According to MACE-MPA-0 (machine-learned potential), rhombohedral TaTiB2 (R-3m) has a compression modulus of 238 GPa.
According to MACE-MPA-0 (machine-learned potential), Ba2SrHf3O9 (P4/mmm) has a compression modulus of 161 GPa.
At the PBEsol level, monoclinic Ge6SSe3Te2 (Cm) shows a compression modulus of 46 GPa.
At the PET-OMat-S (machine-learned potential) level, orthorhombic ordered In0.4Ga0.2Al0.4As (Imm2) shows a compression modulus of 57 GPa.
At the PET-OMat-S (machine-learned potential) level, hexagonal TiN (P-6m2) shows a compression modulus of 260 GPa. In the lab, TiN (Fm-3m) shows a bulk modulus of 282 GPa (powder, radial X-ray diffraction in a diamond-anvil cell at 54.7 degrees).
According to PBEsol, Ni7Pd (Fm-3m) has a compression modulus of 222 GPa.
According to GFN1-xTB (tight binding), Ga4Al2P5As (Pmm2) has a compression modulus of 67 GPa.
According to GFN1-xTB (tight binding), trigonal Ga3PAs2 (P3m1) has a compression modulus of 60 GPa.